DFT results

With DFT (r2SCAN), we obtain for CaMg4 [Immm] a G-modulus of 21.0 GPa, a modulus of elasticity in tension of 51.8 GPa, a Poisson ratio of 0.23, a volumetric mass density of 1.73 g/cm³, a B of 31.8 GPa and an AU of 0.25.
With DFT (r2SCAN), we obtain for BaNdCuO2(BO3) [P4bm] a G-modulus of 63.6 GPa, a modulus of elasticity in tension of 162 GPa, a Poisson ratio of 0.27, a volumetric mass density of 6.34 g/cm³, a B of 114 GPa and an AU of 0.48.
With r2SCAN+rVV10, we obtain for ordered LiIn0.5Al0.5Te2 [I-4] a G-modulus of 12.8 GPa, a modulus of elasticity in tension of 33.6 GPa, a Poisson ratio of 0.31, a volumetric mass density of 4.44 g/cm³, a B of 29.6 GPa and an AU of 0.91.
With DFT (r2SCAN), we obtain for Rh4Zn3In [R-3m] a G-modulus of 78.5 GPa, a modulus of elasticity in tension of 207 GPa, a Poisson ratio of 0.32, a volumetric mass density of 10.6 g/cm³, a B of 187 GPa and an AU of 0.50.
Calculations on La2NiInO6 [P21/c] with r2SCAN+U yield a G-modulus of 61.5 GPa, a modulus of elasticity in tension of 162 GPa, a Poisson ratio of 0.32, a volumetric mass density of 7.08 g/cm³, a B of 144 GPa and an AU of 0.45.
With r2SCAN+U, we obtain for Fe2ScSnO6 [P1] a G-modulus of 76.0 GPa, a modulus of elasticity in tension of 201 GPa, a Poisson ratio of 0.32, a volumetric mass density of 5.47 g/cm³, a B of 185 GPa and an AU of 0.12.
Calculations on HfIr2Zn [P4/mmm] with DFT (r2SCAN) yield a G-modulus of 87.5 GPa, a modulus of elasticity in tension of 233 GPa, a Poisson ratio of 0.33, a volumetric mass density of 17 g/cm³, a B of 229 GPa and an AU of 0.87.
In the lab, GaSe (P-6m2) shows a bulk modulus of 35.5 GPa (synchrotron X-ray diffraction in a diamond anvil cell). In the lab, GaSe (phase not stated) shows a density of 5.03 g/cm³ (298 K). Calculations on delta-GaSe [P63mc] with r2SCAN+rVV10 yield a G-modulus of 19.8 GPa, a modulus of elasticity in tension of 49.2 GPa, a Poisson ratio of 0.24, a volumetric mass density of 5.03 g/cm³, a B of 26.5 GPa and an AU of 3.3.
Calculations on YPt6Zn [P4/mmm] with DFT (r2SCAN) yield a G-modulus of 71.5 GPa, a modulus of elasticity in tension of 192 GPa, a Poisson ratio of 0.34, a volumetric mass density of 17.2 g/cm³, a B of 207 GPa and an AU of 0.41.
With DFT (r2SCAN), we obtain for Mg5Ir6Sn [Cmmm] a G-modulus of 93.2 GPa, a modulus of elasticity in tension of 236 GPa, a Poisson ratio of 0.27, a volumetric mass density of 12.8 g/cm³, a B of 171 GPa and an AU of 0.29.
Calculations on MnPd9Cu2 [P4/mmm] with DFT (r2SCAN) yield a G-modulus of 54.1 GPa, a modulus of elasticity in tension of 147 GPa, a Poisson ratio of 0.36, a volumetric mass density of 11 g/cm³, a B of 172 GPa and an AU of 1.4.
Calculations on ZnHfN2 [P3m1] with DFT (r2SCAN) yield a G-modulus of 93.7 GPa, a modulus of elasticity in tension of 243 GPa, a Poisson ratio of 0.30, a volumetric mass density of 9.37 g/cm³, a B of 200 GPa and an AU of 0.90.
With r2SCAN+U, we obtain for Fe3TiO6 [P1] a G-modulus of 77.9 GPa, a modulus of elasticity in tension of 207 GPa, a Poisson ratio of 0.33, a volumetric mass density of 4.99 g/cm³, a B of 200 GPa and an AU of 0.17.
With DFT (r2SCAN), we obtain for FeCoB2 [Pmn21] a G-modulus of 146 GPa, a modulus of elasticity in tension of 370 GPa, a Poisson ratio of 0.27, a volumetric mass density of 7.23 g/cm³, a B of 262 GPa and an AU of 0.47.
With DFT (r2SCAN), we obtain for YCo2Al3 [P6/mmm] a G-modulus of 74.5 GPa, a modulus of elasticity in tension of 184 GPa, a Poisson ratio of 0.24, a volumetric mass density of 5.07 g/cm³, a B of 116 GPa and an AU of 0.03.
Experimentally, Bi2Ti4O11 (C2/c) has a density of 6.1 g/cm³ (single crystal, pycnometric). Calculations on Bi2Ti4O11 (bismuth tetratitanate) [C2/c] with DFT (r2SCAN) yield a G-modulus of 67.7 GPa, a modulus of elasticity in tension of 172 GPa, a Poisson ratio of 0.27, a volumetric mass density of 6.24 g/cm³, a B of 124 GPa and an AU of 0.15.
Calculations on Sr6Sc2Al4O15 [C2] with DFT (r2SCAN) yield a G-modulus of 68.6 GPa, a modulus of elasticity in tension of 172 GPa, a Poisson ratio of 0.25, a volumetric mass density of 4.37 g/cm³, a B of 116 GPa and an AU of 0.15.
Calculations on Sr4PtCu3 [Pmm2] with DFT (r2SCAN) yield a G-modulus of 19.0 GPa, a modulus of elasticity in tension of 48.0 GPa, a Poisson ratio of 0.27, a volumetric mass density of 5.52 g/cm³, a B of 33.5 GPa and an AU of 0.33.
With DFT (r2SCAN), we obtain for CaAu2AlSi [I-4m2] a G-modulus of 27.8 GPa, a modulus of elasticity in tension of 75.7 GPa, a Poisson ratio of 0.36, a volumetric mass density of 8.26 g/cm³, a B of 90.4 GPa and an AU of 0.51.
With DFT (r2SCAN), we obtain for CaTiS3 (calcium titanium sulfide) [Pnma] a G-modulus of 45.8 GPa, a modulus of elasticity in tension of 116 GPa, a Poisson ratio of 0.26, a volumetric mass density of 3.07 g/cm³, a B of 80.8 GPa and an AU of 0.27.
Calculations on ordered MgHf0.5Zr0.5 [P4mm] with DFT (r2SCAN) yield a G-modulus of 33.0 GPa, a modulus of elasticity in tension of 83.7 GPa, a Poisson ratio of 0.27, a volumetric mass density of 5.80 g/cm³, a B of 60.1 GPa and an AU of 5.4.
With r2SCAN+rVV10, we obtain for C22H27CoO6Ti [P1] a G-modulus of 5.0 GPa, a modulus of elasticity in tension of 13.1 GPa, a Poisson ratio of 0.31, a volumetric mass density of 1.53 g/cm³, a B of 11.2 GPa and an AU of 2.2.
Calculations on Ni4IrZn5 [P4/mmm] with DFT (r2SCAN) yield a G-modulus of 56.2 GPa, a modulus of elasticity in tension of 153 GPa, a Poisson ratio of 0.36, a volumetric mass density of 10.4 g/cm³, a B of 180 GPa and an AU of 9.4.
With DFT (r2SCAN), we obtain for CrPd6Zn [P4/mmm] a G-modulus of 54.0 GPa, a modulus of elasticity in tension of 146 GPa, a Poisson ratio of 0.36, a volumetric mass density of 10.7 g/cm³, a B of 169 GPa and an AU of 1.2.
With DFT (r2SCAN), we obtain for Ni9Ga2Te [P4/mmm] a G-modulus of 82.9 GPa, a modulus of elasticity in tension of 217 GPa, a Poisson ratio of 0.31, a volumetric mass density of 9.46 g/cm³, a B of 190 GPa and an AU of 0.22.
With DFT (r2SCAN), we obtain for CoNi4 [R-3m] a G-modulus of 106 GPa, a modulus of elasticity in tension of 274 GPa, a Poisson ratio of 0.29, a volumetric mass density of 9.24 g/cm³, a B of 221 GPa and an AU of 0.97.
Calculations on Sc5Si4 [Pnma] with DFT (r2SCAN) yield a G-modulus of 57.5 GPa, a modulus of elasticity in tension of 143 GPa, a Poisson ratio of 0.25, a volumetric mass density of 3.28 g/cm³, a B of 93.8 GPa and an AU of 0.16.
Calculations on La4Cu4O4SeS3 [P4mm] with DFT (r2SCAN) yield a G-modulus of 42.5 GPa, a modulus of elasticity in tension of 110 GPa, a Poisson ratio of 0.29, a volumetric mass density of 6.32 g/cm³, a B of 86.1 GPa and an AU of 0.34.
Calculations on La4Sb3Te [I4/mmm] with r2SCAN+rVV10 yield a G-modulus of 33.6 GPa, a modulus of elasticity in tension of 84.7 GPa, a Poisson ratio of 0.26, a volumetric mass density of 6.31 g/cm³, a B of 59.0 GPa and an AU of 1.8.
With DFT (r2SCAN), we obtain for ZrPt2Zn2 [P2_1/m] a G-modulus of 45.1 GPa, a modulus of elasticity in tension of 124 GPa, a Poisson ratio of 0.38, a volumetric mass density of 12.8 g/cm³, a B of 170 GPa and an AU of 1.0.
Calculations on Y4Rh7Ga6 [Im-3m] with DFT (r2SCAN) yield a G-modulus of 56.1 GPa, a modulus of elasticity in tension of 147 GPa, a Poisson ratio of 0.31, a volumetric mass density of 8.45 g/cm³, a B of 129 GPa and an AU of 0.33.
Calculations on K2SrCdSb2 [Pmc2_1] with r2SCAN+rVV10 yield a G-modulus of 16.3 GPa, a modulus of elasticity in tension of 40.7 GPa, a Poisson ratio of 0.25, a volumetric mass density of 4.36 g/cm³, a B of 26.9 GPa and an AU of 0.22.